First-principles data

## zinc-blende gallium(III) arsenide (F-43m)
PBE+D3 results
cell volume per atom: 23.8 A^3/atom
experimental value: volume = 22.59 Å³/atom (diffraction)